Calculated properties

Within PET-OMAD-S (machine-learned potential), the L12 AuAg3(111) surface in Pm-3m, No. 221 (9.6 Å film) is found to have a surface energy of 1.0 J/m².

NiCoAsP in Pmm2, No. 25 was studied in DFT-PBE, where its volume equals 13 Å³ per atom.

A neutral Sn-site vacancy (V_Sn) in A15 SnNb3 (32-atom cell) was studied in DFT-r2SCAN (remark: doubtful: the average over energy may be far from the value at the Fermi level itself, and can even change the other way), where its density of states within about 0.4 eV of the Fermi level equals 1.138 states/eV per atom.

The (11-20) surface of SrAlGe in P-6m2 (6.5 Å film) was studied in DFT-r2SCAN, where its work function equals 3.6 eV.

Pt at the Os position (Pt_Os) in A15 OsMo3 (1 in 8) was studied in DFT-PBEsol, where its density of states within about 0.4 eV of the Fermi level equals 0.969 states/eV per atom.

Ga at the Al position (Ga_Al) (next to 6 Al, 2 Co, 2 Rh and 4 Ru) in Al6CoRhRu4 in P4mm, No. 99 (16.7% Ga) was studied in DFT-PBE (remark: doubtful), where its density of states within about 0.4 eV of the Fermi level equals 0.540 states/eV per atom.

Within MACE-MPA-0 (machine-learned potential), Si2CSn in I-42d is found to have a formation energy of 0.3 eV per atom.

A neutral Mo-site vacancy (V_Mo) in ordered W0.5Mo0.5Si2 in Cmmm, No. 65 (36-atom cell, from the pure elements) was studied in DFT-PBEsol, where its formation energy equals 3.7 eV.

A free-standing 2D crystal of MoSTe in P63mc, No. 186 (3 layers) was studied in r2SCAN+rVV10, where its calculated band gap equals 0.0 eV.

Within DFT-PBEsol, neutral antisite Li on the Hf sublattice (Li_Hf) in MoHfLi2O6 in R3, No. 146 (40-atom cell, from the pure elements) is found to have a formation energy of 11.1 eV.

the β-BiKS2(11-20) surface (6.1 Å film) was studied in DFT-r2SCAN, where its electron affinity equals 3.3 eV.

Ca2BaAs2 in Cmc21, No. 36 was studied in DFT-PBEsol, where its lattice constant a equals 4.626 Å, its lattice constant b equals 18.46 Å, its lattice constant c equals 7.059 Å, its density equals 4.046 g/cm³, its mean distance to the nearest neighbour equals 2.996 Å and its shortest distance between two atoms equals 2.800 Å.

Within PW91, the Al6WTi(010) surface in C2/m, No. 12 (9.5 Å film) is found to have a calculated band gap of 0.0 eV.

Ni3PdCo3Fe in P-4m2, No. 115 was studied in DFT-PBE, where its density of states within about 0.4 eV of the Fermi level equals 1.131 states/eV per atom, its spin polarisation near the Fermi level equals -56.15 % and its largest spin moment on one atom equals 2.589 μB.

Ga4AsP3 in P-43m was studied in DFT-PBEsol, where its calculated band gap equals 1.2 eV. Experiment gives GaP0.75As0.25 (alloy, F-43m) a band gap of 2.12 eV (300 K, indirect, single-crystal epitaxial film, optical measurement).

Within PBEsol+D3, the wurtzite MgTe(10-10) surface (4.0 Å film) is found to have an electron affinity of 3.0 eV.

Sn2GeSe6 in R-3, No. 148 was studied in DFT-HSE06, where its calculated smallest direct gap equals 1.104 eV.

Within DFT (LDA), Bi3TeSe2 in P3m1, No. 156 (remark: doubtful: it includes the strain energy of another functional's geometry) is found to have a formation energy of -0.2 eV per atom.

Ga at the Cd position (Ga_Cd) in α-CdSO4 (1 in 4) was studied in DFT-PBE, where its lattice constant a equals 6.606 Å, its lattice constant b equals 4.837 Å, its lattice constant c equals 4.858 Å, its mean distance from the doped site to its 6 nearest neighbours equals 2.288 Å and its change in volume per atom equals -0.759 %.

The (001) surface of Zr2N in P42/mnm (8.2 Å film) was studied in DFT-PBEsol, where its density of states within about 0.2 eV of the Fermi level equals 0.873 states/eV per atom.

Within DFT-r2SCAN, Mg3Au2AgY3 in Amm2, No. 38 is found to have a formation energy of -0.4 eV per atom.

Within DFT-r2SCAN, Si substituting for Al (site 2 of 3) in Al5GaSb6 in Cm (20% Si) is found to have a calculated widest gap near the Fermi level of 0.634 eV and a calculated gap between filled and empty levels of 0.000 eV.

α-YC2 was studied in PET-OMat-S (machine-learned potential), where its volume equals 14 Å³ per atom. In experiments on it, the volume is 13.95 Å³/atom (diffraction).

Within DFT-PBEsol, the NaCl-type BiSc(001) surface (15.0 Å film) is found to have a density of states within about 0.2 eV of the Fermi level of 0.196 states/eV per atom.

the PbBe2LiGe(100) surface in P4/nmm, No. 129 (5.9 Å film) was studied in DFT-PBEsol (remark: doubtful), where its density of states within about 0.2 eV of the Fermi level equals 0.322 states/eV per atom.

Within DFT-PBEsol, the (11-20) surface of Y2GaInN4 in R-3m (6.7 Å film) is found to have a surface energy of 1.7 J/m².

the Co3Fe(001) surface in C2/c, No. 15 (4.0 Å film) was studied in MEAM (force field), where its surface energy equals 2.0 J/m².

K at the Cs position (K_Cs) in Os2CsO6 in I41/amd, No. 141 (1 in 4) was studied in PET-MAD-S 1.6 (machine-learned potential) (remark: doubtful), where its substitution energy equals 0.4 eV.

ordered WS1.25Se0.75 in Cm, No. 8 was studied in PBE+D3(BJ), where its calculated band gap equals 0.9 eV.

Within PBE+D3(BJ), I at the Se position (I_Se) (3-fold site) in BiSbSeTe2 in Cm, No. 8 (1 in 6) (remark: doubtful) is found to have a substitution energy of 0.0 eV.

A free-standing 2D crystal of germanane (GeH) in P-3m1, No. 164 (3 layers) was studied in DFT (LDA), where its calculated smallest direct gap equals 1.020 eV.

Within PBE+D3(BJ), a free-standing 2D crystal of skippenite (Bi2Se2Te) in R-3m, No. 166 (3 layers) is found to have a mean distance to the nearest neighbour of 2.944 Å, a height between the outermost atoms of 26.65 Å and a mean spacing of the layers of 9.683 Å.